1. zincblende gallium antimonide (No. 216), (110) face, 8.8 Å slab: HSE06 ionization energy 4.93 eV; vs measured: ionisation energy 4.91 eV ((110) face)
2. monoclinic Sn₂SiGe₃ (No. 8), (010) face, H-terminated 4.2 Å slab: PBEsol ionization energy 4.91 eV
3. SiGeO4 (Cmmm), (100) surface, 12.3 Å film: PW91 ionization energy 8.10 eV
4. orthorhombic tantala (No. 65), (010) face, 6.5 Å slab: r2SCAN+D3(BJ)-ATM ionization energy 5.90 eV